DFT results

* CsRbLa2O4 (P-6m2), -1.5% biaxial strain in the (0001) plane: TM volume 19.8 Å³/atom
* SnLiRbCl₆ (P312, No. 149): r2SCAN volume 30.1 Å³/atom
* Sn₂Cd₃BaO₈ (Pm, No. 6): vdW-DF3-opt2 volume 13.8 Å³/atom
* Al₃B₂P₃As₂ (R3m, No. 160): LDA volume 17.4 Å³/atom
* TlIrFeHf (F4̄3m, No. 216): TM volume 16.1 Å³/atom
* SiS2 (P42/nmc): r2SCAN+D3(BJ) volume 20.7 Å³/atom; vs experiment: SiS2 (I-42d): volume = 21.34 Å³/atom (diffraction)
* Ru2Co2Ni (P2/m), -1% biaxial strain in the (001) plane: HSE06 (remark: doubtful) volume 12.7 Å³/atom
* AlYLa₂O₆ (R3̄, No. 148): OFR2 volume 12.9 Å³/atom
* HgTl2PbBr4 (C2/m): optB88-vdW volume 35.1 Å³/atom
* Fe₂Sr₂OSe₂F₂ (I4/mmm, No. 139), at 8 GPa: PBEsol volume 14.5 Å³/atom
* Cu₂BaGeS₄ (P3₁21, No. 152): r2SCAN volume 21.6 Å³/atom; vs experiment: Cu2BaGeS4 (P31): volume = 21.65 Å³/atom (diffraction)
* Pd₃Nb₂Ta (P4/mmm, No. 123): SG4 volume 15.8 Å³/atom